LDA gives NiPd2Co (I4/mmm) a DOS within ~0.2 eV of EF of 1.236 states/eV per atom, a Fermi velocity averaged over the Fermi surface of 2.787 10⁵ m/s, a spin polarization near the Fermi level of -67.05 %, a shear modulus (VRH average) of 102.6 GPa, a Hill-averaged Young's modulus of 268.6 GPa and a C11 of 325.1 GPa. HSE06 predicts that LaYSbBi (R3m) (-2% [11-20] uniaxial strain) has a DOS within ~0.2 eV of EF of 0.100 states/eV per atom, a strain-induced change in total energy of 3.053 meV atom⁻¹ and a uniaxial stress (+ tensile, − compressive) of -1.432 GPa. vdW-DF-cx predicts that Ag5SnSb (P4/mmm) (cell parameters taken from Pt5SnSb) has a DOS within ~0.2 eV of EF of 0.285 states/eV per atom. HSE06 gives PdCo3GeSi3 (R3) (external pressure of 20 GPa) a DOS within ~0.2 eV of EF of 0.283 states/eV per atom. PBEsol gives ZrIrSi (P-62m) a DOS within ~0.2 eV of EF of 0.310 states/eV per atom. PBEsol predicts that TiCo4Al3 (P4/mmm) (ε_biax = +2.4% in the (110) plane, all other strains zero) (remark: doubtful: the average over energy may be far from the value at the Fermi level itself, and can even change the other way) has a DOS within ~0.2 eV of EF of 0.621 states/eV per atom. AM05 gives PdAs2O6 (P-31m) (-0.5% biaxial strain in the (10-10) plane) a DOS within ~0.2 eV of EF of 0.442 states/eV per atom. r²SCAN-L predicts that HfPt8 (I4/mmm) has a DOS within ~0.2 eV of EF of 0.953 states/eV per atom. SCAN+rVV10 gives FeRhAl2 (P4/mmm) a DOS within ~0.2 eV of EF of 0.225 states/eV per atom, a Fermi velocity averaged over the Fermi surface of 6.053 10⁵ m/s, a spin polarization near the Fermi level of 36.57 % and a maximum local spin moment of 1.342 Bohr magnetons. PBEsol predicts that MnCoP (P-62m) has a DOS within ~0.2 eV of EF of 0.643 states/eV per atom, a spin polarization near the Fermi level of -16.31 %, a shear modulus (VRH average) of 117.4 GPa, a Hill-averaged Young's modulus of 298.9 GPa, a C11 of 374.1 GPa and a C12 of 151.2 GPa. MS-PBEl gives FeCoPt2Ni2 (P-6m2) a DOS within ~0.2 eV of EF of 0.725 states/eV per atom, a spin polarization near the Fermi level of -59.01 % and a maximum local spin moment of 3.111 Bohr magnetons. WC gives WCo4Al3 (I4/mmm) a DOS within ~0.2 eV of EF of 0.456 states/eV per atom, a spin polarization near the Fermi level of 30.25 % and a maximum local spin moment of 0.758 Bohr magnetons. LDA (VWN) predicts that AuPd3 (Cmmm) (external pressure of 4.5 GPa) has a DOS within ~0.2 eV of EF of 1.500 states/eV per atom and a Fermi velocity averaged over the Fermi surface of 2.750 10⁵ m/s. rev-vdW-DF2 gives CuGaTe2 (copper gallium telluride) (Pm) ((001)-plane biaxial strain: +1.6%) a DOS within ~0.2 eV of EF of 0.066 states/eV per atom, a strain-induced change in total energy of 2.640 meV atom⁻¹ and an average in-plane stress (σxx + σyy)/2 (tensile > 0) of 1.031 GPa. LDA predicts that Bi2Te3-type indium(III) telluride (external pressure of 2 GPa) has a DOS within ~0.2 eV of EF of 0.287 states/eV per atom. mBEEF gives Mo3B2 (P4/mbm) a DOS within ~0.2 eV of EF of 0.464 states/eV per atom. vdW-DF-C09 gives Re2MoSe2Te4 (P3m1) a DOS within ~0.2 eV of EF of 0.633 states/eV per atom, a spin polarization near the Fermi level of 18.06 % and a maximum local spin moment of 0.603 Bohr magnetons. v2-sregTM predicts that CaLaSe2 (P4/mmm) ((001)-plane biaxial strain: -0.75%) has a DOS within ~0.2 eV of EF of 0.345 states/eV per atom and a Fermi velocity averaged over the Fermi surface of 7.041 10⁵ m/s. HSE12s gives La2Ru3CoAl4 (P-4m2) (cell parameters taken from La2Ru3CoGa4) a DOS within ~0.2 eV of EF of 0.381 states/eV per atom. PBEsol predicts that BaZrN2 (R-3m) (+1.6% biaxial strain in the (10-10) plane, other dimensions held) (remark: doubtful: the average over energy may be far from the value at the Fermi level itself, and can even change the other way) has a DOS within ~0.2 eV of EF of 0.184 states/eV per atom. PBEsol predicts that post-perovskite Mn2O3 (Cmcm) has a DOS within ~0.2 eV of EF of 0.465 states/eV per atom, a spin polarization near the Fermi level of 34.43 % and a maximum local spin moment of 4.058 Bohr magnetons. When Mn2O3 (Pbca) is measured, the ordered moment is 3.3 μB (for Mn, 2 K, neutron powder diffraction). v2-sregTM predicts that WZn7 (I4/mmm) (cell parameters taken from WNi7) has a DOS within ~0.2 eV of EF of 0.183 states/eV per atom. HSE06 gives YMn2B2 (I4/mmm) a DOS within ~0.2 eV of EF of 0.315 states/eV per atom, a spin polarization near the Fermi level of -5.25 % and a maximum local spin moment of 2.791 Bohr magnetons. AM05 gives Cr2NbWN4 (P3m1) (-0.8% biaxial strain in the (0001) plane) a DOS within ~0.2 eV of EF of 0.416 states/eV per atom.